First-principles data

| Crystal | Symmetry | Case | measured | Theory | Remark | Result |
|---|---|---|---|---|---|---|
| YScIn₂N₄ | P4mm, No. 99 | under biaxial strain of -1% in the (001) plane | - | HISS | - | theoretical smallest direct gap 2.277 eV; energy relative to the unstrained cell 2.677 meV/atom; mean in-plane stress, positive in tension -3.452 GPa |
| Y2Rh2In | Immm | - | - | DFT (r2SCAN) | - | density 7.786 g/cm³; mean distance to the nearest neighbour 2.777 Å; lattice constant a 4.394 Å; lattice constant b 5.889 Å; lattice constant c 8.215 Å; mean distance from the Rh site to its 10 nearest neighbours 2.945 Å |
| NbHfTaC3 | Imm2 | - | - | DFT (r2SCAN) | - | volume 11.6 Å³ per atom |
| YAu₅ | P6/mmm, No. 191 | in the unit cell of YZn₅ | - | r2SCAN+SOC | - | density of states within about 0.2 eV of the Fermi level 0.514 states/eV per atom |
| PdZn2 | P4/mmm | - | - | DFT (PBEsol) | - | volume 16.9 Å³ per atom |
| CsYIn₂I₆ | R3, No. 146 | - | - | DFT (PBEsol) | - | mean electron effective mass 2.11 electron masses |
| FeAsS | P21/c | at 1.5 GPa | FeAsS (P21/c) at ambient pressure: band gap = 0.78 eV | hybrid DFT (HSE06) | - | theoretical smallest direct gap 1.649 eV |
| Zn₂TiO₄ | Imma, No. 74 | - | Zn2TiO4 (alloy, Fd-3m): highest zone-centre phonon = 721 cm⁻¹ (295 K, polarized Raman) | HISS | without LO-TO splitting | highest zone-center phonon frequency 730 cm⁻¹ |
| LaNiSi₂ | R3̄m, No. 166 | in the unit cell of SrNiSi₂ | - | LDA (VWN) | - | density of states within about 0.2 eV of the Fermi level 0.420 states/eV per atom; mean Fermi velocity 5.437 10⁵ m/s |
| NiAu₂CuSn₂ | Immm, No. 71 | under uniaxial strain of +0.75% in the [001] direction | - | hybrid DFT (HSE06) | - | theoretical band gap 0.00 eV |
| perovskite KTaO₃ | - | uniaxial strain ∥ [110]: +1.5%, transverse dimensions constant | - | DFT (r2SCAN) | - | energy relative to the unstrained cell 3.054 meV/atom; uniaxial stress, positive in tension 5.492 GPa |
| YInSc₂Al₂N₆ | Cm, No. 8 | shear strain of +3% between the [001] and [010] directions | - | DFT (r2SCAN) | - | energy relative to the unstrained cell 5.308 meV/atom; shear stress 5.086 GPa |
| In3GaP3As | Amm2 | +3% biaxial strain in the (001) plane, other dimensions held | - | hybrid DFT (HSE06) | without LO-TO splitting | highest zone-center phonon frequency 316 cm⁻¹ |
| Na₃Ag₂AuF₆ | C2/m, No. 12 | - | - | DFT (PBEsol) | - | static dielectric constant 5.8 |
| CdZn2Se2S | Cc | - | - | SCAN | doubtful: it includes the strain energy of another functional's geometry | energy of mixing from CdZn2Se3 and CdZn2S3 in the Cc structure 1.205 meV/atom |
| LiZrIrPb | F-43m | on the lattice of LiZrIrSn | - | WC | - | theoretical band gap 1.58 eV |